Compound & Space group & Case & measured & Method & Remark & Result \\
\hline
β-Mg2Si & - & - & volume = 21.34 Å³/atom (diffraction) & PBEsol & - & volume per atom 21.1 Å^3/atom \\
rutile (TiO2) & - & biaxially strained by -1% in the (001) plane & unstrained TiO2 (P42/mnm): volume = 10.41 Å³/atom (diffraction) & PBEsol & - & volume per atom 10.2 Å^3/atom \\
Hf2NbC3 & P-3m1 & cell parameters taken from Ta2NbC3 & - & PW91 & - & calculated bandgap energy 0.00 eV \\
ordered Ga0.25Al0.75Sb0.5As0.5 & Pm & +1% [010] uniaxial strain & - & PET-OMat-S (machine-learned potential) & - & volume per atom 26.9 Å^3/atom \\
Ga2Sn & P63/mmc & - & - & PBEsol & - & ΔEf 0.04 eV/atom \\
Ca2MoFeSi2 & P-4m2 & at a pressure of 6 GPa & - & PBEsol & - & magnetic moment 0.38 μ_B/atom \\
anti-Ruddlesden-Popper Ca4Sb2O & I4/mmm & - & - & r²SCAN+rVV10 & - & calculated lowest direct band-gap energy E_dir 1.508 eV \\
Pb2TiNbO6 & P4/mmm & -2.25% biaxial strain parallel to (001), zero out-of-plane strain & - & MACE-MPA-0 (machine-learned potential) & - & strain energy Es 17.60 meV per atom; mean in-plane normal stress in the tension-positive convention -10.12 GPa \\
ordered W0.25Mo0.75S2 & - & nanosheet, +4.5% uniaxial strain along the shortest lattice vector, other dimensions fixed & - & GLLB-SC & - & direction-averaged hole mass mh (harmonic mean) 1.590 mₑ \\
Li2NiMn3O8 & R-3m & biaxially strained by +0.5% in the (0001) plane & unstrained LiNi0.5Mn1.5O4 (cation-ordered cubic spinel, P4332): ordered moment = 2.8 μB (for Mn, 5 K, neutron powder diffraction) & r2SCAN & not the ground state & maximum atom-resolved spin moment 2.582 μ_B \\
AgScTa2O7 & P4/mmm & - & - & MACE-MPA-0+D3(BJ) (machine-learned potential) & - & ΔEf -2.45 eV/atom \\
Fe2OSe & Cmmm & biaxially strained by +2% in the (001) plane & - & PBEsol & - & DOS near EF (about ±0.4 eV) 1.041 states/eV per atom; maximum atom-resolved spin moment 2.643 μ_B; mean in-plane normal stress in the tension-positive convention 3.367 GPa \\
ordered Si0.5Ge0.5 & R-3m & biaxially strained by -1% in the (0001) plane & - & Tersoff (force field) & - & wavenumber of the lowest-lying optical phonon at the Brillouin zone centre (negative if imaginary) 127.8 1/cm \\
Hg2SeTe & R3m & on the lattice of Cd2SeTe & - & Stillinger-Weber (force field) & - & wavenumber of the lowest-lying optical phonon at the Brillouin zone centre (negative if imaginary) 41.24 1/cm \\
ordered Ta0.5Nb0.5C & P4/mmm & biaxially strained by -1% in the (110) plane & - & PET-OMat-S (machine-learned potential) & - & strain energy Es 5.147 meV per atom; mean in-plane normal stress in the tension-positive convention -7.431 GPa \\
In3GaSe4 & P3m1 & +0.75% uniaxial strain along [1-100] & - & PBE+D3(BJ) & doubtful: the gap is so narrow that the bands may be inverted & electron effective mass m* 0.07 mₑ \\
SnReS3Te & P3m1 & - & - & PBE+D3(BJ) & - & mass density 6.758 g cm⁻³; ⟨dNN⟩ 2.603 angstrom; unit cell dimension a 3.307 angstrom; c lattice constant 13.71 angstrom; Sn-site bond length averaged over the 6 nearest neighbours 2.927 angstrom \\
GaB5N6 & P-62m & - & - & SCAN & doubtful & electron effective mass m* 1.05 mₑ \\
CoAl3 & Pm-3m & +3% [111] uniaxial strain & - & CHGNet 0.3.0 (machine-learned potential) & - & wavenumber of the lowest-lying optical phonon at the Brillouin zone centre (negative if imaginary) -115.9 1/cm \\
Ba2SnTiO6 & Fm-3m & +1% biaxial strain in the (001) plane & - & PBE & - & calculated lowest direct band-gap energy E_dir 2.596 eV \\
Cu3Sn & Pmmn & at a pressure of 9 GPa & - & PBE+SOC & - & DOS near EF (about ±0.2 eV) 0.259 states/eV per atom \\
Pb5CdS6 & C2/m & - & - & PBEsol & - & mass density 7.508 g cm⁻³; ⟨dNN⟩ 2.817 angstrom; unit cell dimension a 7.146 angstrom; b 12.31 angstrom; c lattice constant 7.155 angstrom; β (conventional cell) 109.6 deg \\
Rb2Mg2SbBi & P4mm & - & - & PBEsol+D3 & - & volume per atom 33.3 Å^3/atom \\
beta-Si3N4 & - & +2% [0001] uniaxial strain & - & PBEsol & - & mean strain normal to the load axis -0.378 % \\